DFT results

According to PBE, K2TlIn [No. 216] has an average volume per atom of 34.4 Å³/atom.

At the PBEsol level, TiMoN2(11-20) [No. 187] (7.1 Å thick layer) shows an average nearest-neighbor distance of 2.055 Å, a film thickness t from the outermost nuclear positions of 5.602 Å and a closest atom–atom distance of 1.968 Å.

According to PBEsol, the As_C defect in Si7C [No. 215] (on 1 of 4 sublattice sites) (remark: doubtful: it includes the strain energy of another functional's geometry) has a ΔE_sub of -1.53 eV.

In the lab, InSe (P-6m2) shows an optical gap of 2.84 eV (film, 1 layer, 300 K, photoluminescence). At the PBE+D3(BJ) level, a sheet of epsilon-InSe [P-6m2] (3 layers) shows a theoretical E_gap of 0.78 eV.